Calculated properties

1. Fe3Mg7O10 (P-3m1, trigonal): r2SCAN maximum local moment m_max 3.54 μB, volume magnetization μ0M 0.31 T, absolute spin polarisation at the Fermi level 76 %, energy of the lowest non-ferromagnetic order relative to the ferromagnetic state -57 meV per magnetic atom
2. pyrargyrite (silver thioantimonite): r2SCAN, on the structure from r2SCAN+rVV10, of the electrons alone, at long wavelengths r2SCAN refractive index 2.922, Δn (r2SCAN) 0.164 [measured: refractive index = 3.1 (pyrargyrite, at 589 nm), size of the birefringence = 0.203 (pyrargyrite, at 589 nm)]
3. RhSrC2 (Amm2, orthorhombic): r2SCAN formation energy per atom -0.16 eV atom⁻¹
4. Th(BH4)4 (I-42m): r2SCAN+rVV10 density 3.20 g/cm^3, E_hull (compound itself excluded from the hull) -82 meV per atom, cohesive energy 3.53 eV atom⁻¹ [measured: Th(BH4)4 (P41212): density = 2.56 g/cm³]
5. potassium metavanadate (Pbcm, orthorhombic): r2SCAN volume 15.7 Å^3/atom [measured: volume = 15.87 Å³/atom (diffraction)]
6. CdZn(SeCN)4 (I-4): r2SCAN formation energy per atom 0.11 eV atom⁻¹
7. Ag3Tl2KS3 (P21/m, monoclinic): r2SCAN+rVV10 computed Eg^dir 1.52 eV
8. PtPd2Cu3Tl2O8 (Pmm2, orthorhombic): r2SCAN+rVV10 volume 11.8 Å^3/atom
9. HgAgCl4 (P21/c, monoclinic): r2SCAN+rVV10 (remark: the magnetic order is undecided) maximum local moment m_max 0.17 μB, volume magnetization μ0M 0.00 T, absolute spin polarisation at the Fermi level 0.0 %, energy of the lowest non-ferromagnetic order relative to the ferromagnetic state -3 meV per magnetic atom
10. AgCaLiC4 (Cm, monoclinic): r2SCAN volume 16.9 Å^3/atom
11. PtNa2S3 (C2/m, monoclinic): HSE06 magnetic moment per atom 0.00 Bohr magnetons per atom
12. Fe2AgNaSe4 (I-4, tetragonal): r2SCAN+rVV10 density 4.70 g/cm^3, E_hull (compound itself excluded from the hull) 27 meV per atom, cohesive energy 3.62 eV atom⁻¹